DFT results

| Crystal | Space group | Theory | Remark | Result | experimental value |
|---|---|---|---|---|---|
| intermetallic AgAl | P3m1 | PBE | - | calculated band gap 0.00 eV | - |
| CuAl2-type AgIn2 | - | r²SCAN | - | volume 22.5 Å³/atom | volume 22.17 Å³/atom (diffraction) |
| calcite-type ScBO3 | R-3c | PBEsol | - | lattice constant a 4.765 Å; lattice constant c 15.22 Å; density 3.455 g/cm³; mean distance to the nearest neighbour 1.531 Å | a = 4.75, c = 15.27 Å (calcite type), density 3.45 g/cm³ (calcite type) |
| ordered Cd0.75Hg0.25Te | P-43m | r2SCAN+D3(BJ) | doubtful: it includes the strain energy of another functional's geometry | energy of mixing from CdTe and HgTe in the F-43m structure 3.444 meV/atom | - |